formula  symmetry  case  method  remark  result  measured
NiSi2  Fm-3m  at 4.5 GPa  GFN1-xTB (tight binding)  -  V/N 14 Å³/atom  NiSi2 (Fm-3m) at ambient pressure: volume = 13.17 Å³/atom (diffraction)
cesium thallium bismuth bromide (Cs$_2$TlBiBr$_6$)  Fm$\bar{3}$m, #225  -2.25% biaxial strain in the (001) plane, other dimensions held  HSE06@PBE  -  calculated lowest direct bandgap 1.903 eV  -
InAl4P5  R3m  -  PBEsol  -  V/N 22 Å³/atom  -
CGeSi$_2$  Cm, #8  -  PET-OMat-S (machine-learned potential)  -  V/N 15 Å³/atom  -
tetragonal BaTiO3  P4mm  at 7.5 GPa  PBE  -  calculated electronic band gap 1.8 eV  BaTiO3 (P4mm) at ambient pressure: band gap = 3.4 eV (bulk)
scandium yttrium aluminum oxide (ScY$_2$AlO$_6$)  R3, #146  -  PBEsol  doubtful  m$_e$* 1.71 m₀  -
Cd$_3$SeTe$_3$Zn  R3m, #160  -  PET-MAD-S 1.6 (machine-learned potential)  -  V/N 32 Å³/atom  -
skutterudite As$_3$Ni  -  -  revPBE  -  DOS near E$_F$ (about ±0.4 eV) 0.489 states/eV per atom  -
Mg2MoB6  P6/mmm  -  PBE  -  V/N 9 Å³/atom  -
Ge2SeSO6  Pm  -  PBEsol  -  m$_e$* 0.67 m₀  -
bismuth selenide (BiSe$_3$)  R3m, #160  -  GFN1-xTB (tight binding)  -  V/N 22 Å³/atom  -
Ni3S4  Fd-3m  -0.8% biaxial strain in the (001) plane  PBEsol  -  DOS near E$_F$ (about ±0.4 eV) 0.573 states/eV per atom; E(ε) − E(0) 1.296 meV per atom; average in-plane normal stress (+ tensile, − compressive) -1.682 GPa  -